Computed values

vdW-DF3-opt2 predicts that CsAgTe in P-6m2 has a mean atomic volume of 36.9 Å³ per atom.

DFT (r2SCAN) predicts that Sr2YAgF8 in I4/mmm has a mean atomic volume of 15.2 Å³ per atom.

hybrid DFT (HSE06) gives TaWMo2P4 in Fmm2 a mean atomic volume of 14.5 Å³ per atom.

DFT (r2SCAN) predicts that La2Pd2PBiO2 in P4mm has a mean atomic volume of 19.8 Å³ per atom.

PET-MAD-S 1.6 (machine-learned potential) predicts that In5Ga2P5As2 in R3m (-0.75% biaxial strain in the (0001) plane) has a mean atomic volume of 24.6 Å³ per atom.

DFT-PBEsol predicts that AlIn3AsSb3 in Pmm2 has a mean atomic volume of 31.4 Å³ per atom.

r²SCAN+D3(BJ)-ATM predicts that KRb3F8 in Immm has a mean atomic volume of 17.9 Å³ per atom.

DFT (r2SCAN) predicts that Sr2LaSi6 in P6/mmm has a mean atomic volume of 22.3 Å³ per atom.

DFT-PBEsol gives YNi4Sn in Cmmm a mean atomic volume of 14.8 Å³ per atom.

DFT-PBEsol predicts that ZrRuZn in P-62m has a mean atomic volume of 16.2 Å³ per atom.

DFT-PBEsol gives ScTiP2 in I4_1/amd a mean atomic volume of 16.4 Å³ per atom.

Measurements on ZrTe (P-6m2) find a volume of 23.63 Å³/atom (diffraction). DFT-PBEsol predicts that ZrTe in I4_1md has a mean atomic volume of 23.5 Å³ per atom.